DFT results

With PET-OMAD-S (machine-learned potential), we obtain for wurtzite GaP (P63mc) a volume of 20.1 Å³ per atom. As measured, GaP (F-43m) has a volume of 20.24 Å³/atom (diffraction).

With r2SCAN, we obtain for AgNiTe2 (R-3m) a volume of 21.7 Å³ per atom.

Calculations on MoSTe (F4̄3m) with PBEsol yield a volume of 21.7 Å³ per atom.

With PBEsol, we obtain for Sr₂CN₂F₂ (P3̄m1) (uniaxial strain ε = -0.5% along [11̄00]) a volume of 16.5 Å³ per atom.

Calculations on ordered Ba₀.₇₅Sr₀.₂₅O (Pm3̄m) with rigid-ion Morse (force field) yield a volume of 19.9 Å³ per atom.

Calculations on Sr₂AsI (R3̄m) (uniaxial strain ε = +1.5% along [11̄00]) with PBEsol yield a volume of 34.9 Å³ per atom.

Calculations on BaGaSi (Pmmm) with HSE06 yield a volume of 26.7 Å³ per atom.

Calculations on LiAuO2 (Cmcm) with PBEsol+D3(BJ) yield a volume of 11.8 Å³ per atom.

With LDA, we obtain for Sn₂Pb₂S₃Te (Cm) a volume of 25.6 Å³ per atom.

With optB88-vdW, we obtain for RhAuF₄ (Cmmm) (remark: doubtful: it relaxed to a cell whose proportions differ from the given one's by over 8%) a volume of 15.1 Å³ per atom.

With OFR2, we obtain for AgKC₂ (P4/mmm) a volume of 23.2 Å³ per atom.

Calculations on YRh2AlGa (Fmm2) with r2SCAN yield a volume of 17.7 Å³ per atom.